Calculated properties

When Ga2Al2NP3 (Cm, no. 8) is calculated with PBEsol+D3 (remark: doubtful: it includes the strain energy of another functional's geometry), the energy relative to the C2 order is 0.595 meV/atom.

We ran PBEsol on TiWAl6 (P4/mmm, no. 123) and found that its density of states at the Fermi level is 0.374 states/eV per atom.

When Li3FeN2 (Ibam, no. 72) (at p = 4 GPa) is calculated with MACE-MPA-0 (machine-learned potential), the volume is 8.9 Å³ per atom.

When ZrGeN2 (R-3m, no. 166) is calculated with PBE, the volume is 13.1 Å³ per atom.

We ran LDA on HfSn3S7Se (P3m1, no. 156) (at p = 4.5 GPa) and found that its computed smallest direct gap is 0.885 eV.

We ran rev-vdW-DF2 on Ge2InSb3Se8 (C222, no. 21) and found that its computed band gap is 0.00 eV.

When Ga3InAlN5 (Cm, no. 8) is calculated with PET-OMAD-S+D3(BJ) (machine-learned potential), the shear modulus (Hill average) is 99.41 GPa, the Young's modulus (Hill average) is 253.2 GPa, the Poisson's ratio (Hill average) is 0.274, the longitudinal speed of sound in a polycrystal is 6.836 km/s, the transverse speed of sound in a polycrystal is 3.816 km/s and the elastic Debye temperature is 582.5 K.

When a two-dimensional structure of ordered W0.5Mo0.5Se2 is calculated with PBEsol, the electron affinity is 5.08 eV.

We ran PW91 on Ga2AlP3 (P3m1, no. 156) and found that its volume is 21.1 Å³ per atom.

When Li2TaNbO6 (R-3) (+2.4% biaxial strain in the (0001) plane) is calculated with PET-OMAD-S (machine-learned potential), the volume is 10.9 Å³ per atom.

When LiPd2Sb (Fm-3m) is calculated with PBE, the density is 8.782 g/cm³, the mean distance to the nearest neighbour is 2.758 Å, the lattice constant a is 6.369 Å and the mean distance from the Sb site to its 8 nearest neighbours is 2.758 Å.

We ran r²SCAN on MoTiS4 (P-6m2, no. 187) (remark: doubtful: it includes the strain energy of another functional's geometry) and found that its energy of formation is -1.14 eV per atom.

When Ga2AlPAs2 (Imm2, no. 44) (under biaxial strain of +0.5% in the (001) plane) is calculated with PET-OMat-S (machine-learned potential), the volume is 22.8 Å³ per atom.

When InGa4Al3N8 (Cm, no. 8) (+2% strain applied along the [001] axis) is calculated with PBE, the hole mass (harmonic mean over directions) is 0.639 m_e, the energy relative to the unstrained cell is 3.800 meV/atom and the uniaxial stress, positive in tension is 5.255 GPa.

We ran PBE+U on a two-dimensional structure of MnBi2Te4 (under an in-plane biaxial strain of +0.8%) and found that its ionization potential is 4.92 eV.

We ran MACE-MPA-0 (machine-learned potential) on Pt2NiAg2Cu7 (Pmmm, no. 47) and found that its volume is 13.6 Å³ per atom.

When RbLiMnO3 (Cmcm, no. 63) is calculated with PBE+U, the volume is 13.1 Å³ per atom.

We ran CHGNet 0.3.0 (machine-learned potential) on B2 ScRu (under biaxial strain of -0.75% in the (001) plane) and found that its volume is 16.5 Å³ per atom. When unstrained ScRu (Pm-3m) is measured, the volume is 16.43 Å³/atom (diffraction).

We ran MACE-MPA-0 (machine-learned potential) on hexagonal WO3 (P6/mmm, no. 191) (-0.5% strain applied along the [11-20] axis) and found that its volume is 15.6 Å³ per atom. In experiments on unstrained WO3 (P6/mmm), the volume is 14.99 Å³/atom (diffraction).

We ran PBE on Sn3C3Si2 (P3m1) and found that its density is 5.592 g/cm³, its mean distance to the nearest neighbour is 2.078 Å, its lattice constant a is 3.220 Å, its lattice constant c is 14.83 Å and its mean distance from the C site to its 4 nearest neighbours is 1.943 Å.

When Sc3GaAlN5 (Cm, no. 8) is calculated with LDA (remark: doubtful: it includes the strain energy of another functional's geometry), the energy of formation is -1.77 eV per atom.

We ran PBE+D3(BJ) on ordered HfS0.5Se1.5 (P-3m1, no. 164) and found that its lattice constant a is 3.686 Å, its lattice constant c is 24.01 Å, its density is 7.356 g/cm³ and its mean distance to the nearest neighbour is 2.623 Å.

When PbNb2O6 (R3, no. 146) (under biaxial strain of +0.5% in the (0001) plane) is calculated with PBE (remark: doubtful), the mean electron mass is 4.07 electron masses.

We ran r²SCAN on Cs3B2V3O12 (P-62m, no. 189) and found that its net moment is 0.00 μB per atom.